Simulation summary

At the MACE-MPA-0 (machine-learned potential) level, Zr2ZnAl in P4/mmm shows a C$_{44}$ of 77.51 GPa, an isotropic Poisson ratio (VRH) of 0.297, a longitudinal wave velocity of the polycrystalline aggregate of 5.243 km/s, a polycrystalline transverse sound velocity of 2.817 km/s and an elastic Debye temperature θ$_{D}$ of 350.8 K.

At the PBEsol level, alpha-tin monosulfide in Pnma (-2.4% biaxial strain parallel to (010)) (remark: doubtful: it relaxed to a cell whose proportions differ from the given one's by over 8%) shows a frequency of the lowest Γ-point optical mode (negative values denote imaginary frequencies) of 40.28 cm-1, a mean phonon thermal conductivity κ$_{ph}$ at a temperature of 300 K of 2.343 W m⁻¹ K⁻¹ and a κ$_{l}$,avg (300 K, no isotope scattering) of 2.380 W m⁻¹ K⁻¹. Experiment gives unstrained SnS (Pnma) a thermal conductivity of 1.918 W/(m K) (polycrystal, 99% dense, 323 K, total conductivity from thermal diffusivity).

At the vdW-DF2 level, Pb2 S1 Se2 Sn2 Te1 in Pmm2 shows a hole effective mass (harmonic mean over directions) of 0.144 m_e.

At the HSE06 level, Al1 Ga2 N5 Sc2 in R3m shows a theoretical lowest direct bandgap of 3.587 eV.

According to MACE-MPA-0 (machine-learned potential), C2 Hf1 N2 Ti3 in Cmmm has a heat of formation of -1.36 eV per atom.

At the rVV10 level, diphosphorus trisulfide in Pnma shows a crystallographic density D$_{x}$ of 2.483 g/cm3, a mean distance to the closest neighbouring atom of 2.176 Å, a lattice parameter a of 11.04 Å, a b-axis lattice constant of 3.416 Å, a lattice parameter c of 11.22 Å and a mean radius of the first coordination shell around the phosphorus site of 2.360 Å.

At the r2SCAN level, Mg6 Nb1 Pb3 Ti2 in C2/m shows a crystallographic density D$_{x}$ of 6.462 g/cm3, a mean distance to the closest neighbouring atom of 3.027 Å, a lattice parameter a of 10.72 Å, a b-axis lattice constant of 6.079 Å, a lattice parameter c of 7.538 Å and a ∠(a, c) of the conventional cell of 91.42 °.

At the HISS level, antiperovskite Sc$_{3}$InN in Pm$\bar{3}$m (-3.6% strain along the [110] axis, no transverse cell relaxation) shows a theoretical bandgap of 0.00 eV.

At the r2SCAN level, β-ZrSi in Cmcm (+2.4% uniaxial strain along [010]) shows a cell volume per atom of 17.9 Å³ per atom. As measured, unstrained ZrSi (Cmcm) has a volume of 17.49 Å³/atom (diffraction).

According to HSE06, Cd2 S5 Se1 Zn4 in P1 (+1% [001] uniaxial strain) has a theoretical lowest direct bandgap of 2.612 eV.

At the PET-OMat-S (machine-learned potential) level, Pt1 Ru1 Sc1 Zr1 in F$\bar{4}$3m shows a cell volume per atom of 17.7 Å³ per atom.

According to r2SCAN+D3(BJ), I6 Mg1 V2 in C2/m has a net magnetization of 0.67 μB/atom.